When tetragonal Na2AgPoF (P4/mmm) is calculated with DFT-r2SCAN, the density of electronic states g(E) within roughly 0.4 eV on either side of the Fermi level is 0.069 states/eV per atom.

When tetragonal Ti3MoCuNi (I4/mmm) (+2% isotropic strain within the (110) plane) is calculated with AM05, the density of electronic states g(E) within roughly 0.4 eV on either side of the Fermi level is 1.156 states/eV per atom.

When trigonal TiMo3Si2C6 (P3m1) (+0.75% [0001] uniaxial strain) is calculated with r2SCAN+rVV10, the density of electronic states g(E) within roughly 0.4 eV on either side of the Fermi level is 0.415 states/eV per atom.

When trigonal Mo3TiV2C6 (P3m1) is calculated with r2SCAN+SOC, the density of electronic states g(E) within roughly 0.4 eV on either side of the Fermi level is 0.522 states/eV per atom.

When TaNi3 (Fmmm) is calculated with DFT-PBEsol, the density of electronic states g(E) within roughly 0.4 eV on either side of the Fermi level is 0.447 states/eV per atom.

When Ta2ZrTiSi2 (C2/m) is calculated with vdW-DF-cx, the density of electronic states g(E) within roughly 0.4 eV on either side of the Fermi level is 0.629 states/eV per atom.

When Zr2Au (C2/m) is calculated with WC, the density of electronic states g(E) within roughly 0.4 eV on either side of the Fermi level is 0.695 states/eV per atom.

We ran DFT-r2SCAN on tetragonal Sc5TiW2Zn4 (I4mm) and found that its density of electronic states g(E) within roughly 0.4 eV on either side of the Fermi level is 1.023 states/eV per atom and its maximum zone-centre vibrational frequency of the computational cell is 256.0 1/cm.

We ran TM on orthorhombic MgMn2O3 (Immm) (remark: not the ground state) and found that its density of electronic states g(E) within roughly 0.4 eV on either side of the Fermi level is 0.178 states/eV per atom, its degree of spin polarisation around E_F is 42.73 % and its largest on-site spin moment is 4.447 Bohr magnetons.

When monoclinic Mg3Pd6Ag2Au (C2/m) (+1.6% isotropic strain within the (001) plane) is calculated with DFT-PBEsol, the density of electronic states g(E) within roughly 0.4 eV on either side of the Fermi level is 0.421 states/eV per atom, the strain-induced change in total energy is 6.025 meV/atom and the mean in-plane stress σ_∥ (positive = tensile) is 3.783 GPa.

We ran DFT-PBEsol on orthorhombic TaNb2P5 (Cmc21) and found that its density of electronic states g(E) within roughly 0.4 eV on either side of the Fermi level is 0.449 states/eV per atom.

We ran DFT-r2SCAN on Mg5CdZn4Sn2 (I4/mmm) (+1.6% biaxial strain in the (001) plane) and found that its density of electronic states g(E) within roughly 0.4 eV on either side of the Fermi level is 0.329 states/eV per atom.

We ran DFT-HSE06 on trigonal In2B6N5P3 (P3m1) and found that its density of electronic states g(E) within roughly 0.4 eV on either side of the Fermi level is 0.035 states/eV per atom.

When orthorhombic VMoP2 (Pmc21) ((2,2) superlattice) is calculated with DFT-r2SCAN, the density of electronic states g(E) within roughly 0.4 eV on either side of the Fermi level is 0.496 states/eV per atom.

When Hf4NbMoC6 (C2/m) is calculated with BEEF-vdW, the density of electronic states g(E) within roughly 0.4 eV on either side of the Fermi level is 0.270 states/eV per atom.

We ran SCAN+rVV10 on tetragonal TaTiHf4Si4 (P4/m) and found that its density of electronic states g(E) within roughly 0.4 eV on either side of the Fermi level is 0.582 states/eV per atom.

We ran DFT (LDA) on orthorhombic Zr2VCrGe2 (Immm) and found that its density of electronic states g(E) within roughly 0.4 eV on either side of the Fermi level is 0.637 states/eV per atom and its largest on-site spin moment is 0.000 Bohr magnetons.

When orthorhombic RhPdZnIn (Cmm2) is calculated with r2SCAN+SOC, the density of electronic states g(E) within roughly 0.4 eV on either side of the Fermi level is 0.311 states/eV per atom.

We ran rev-vdW-DF2 on orthorhombic yttrium disilicide (Fddd) and found that its density of electronic states g(E) within roughly 0.4 eV on either side of the Fermi level is 0.440 states/eV per atom.

We ran BEEF-vdW on tetragonal TiCo2Sn (I4/mmm) and found that its density of electronic states g(E) within roughly 0.4 eV on either side of the Fermi level is 0.421 states/eV per atom, its degree of spin polarisation around E_F is 32.02 % and its largest on-site spin moment is 1.075 Bohr magnetons. In experiments on TiCo2Sn (Fm-3m), the ordered moment is 1.03 μB (for Co, Moment per Co).

When cubic Ru3IrGa4 (Im-3m) is calculated with r2SCAN+rVV10, the density of electronic states g(E) within roughly 0.4 eV on either side of the Fermi level is 0.659 states/eV per atom.

When orthorhombic MoW2Co (Ama2) is calculated with r2SCAN+rVV10, the density of electronic states g(E) within roughly 0.4 eV on either side of the Fermi level is 0.771 states/eV per atom, the degree of spin polarisation around E_F is -20.63 %, the largest on-site spin moment is 1.659 Bohr magnetons and the formation energy referenced to the Pm-3n phases of Mo3Co and W3Co is -2.581 meV/atom.

When orthorhombic MgScCu2 (Immm) is calculated with MS-PBEl, the density of electronic states g(E) within roughly 0.4 eV on either side of the Fermi level is 0.604 states/eV per atom.

When orthorhombic Ta2TiAl9 (Fmmm) is calculated with DFT-HSE06, the density of electronic states g(E) within roughly 0.4 eV on either side of the Fermi level is 0.213 states/eV per atom.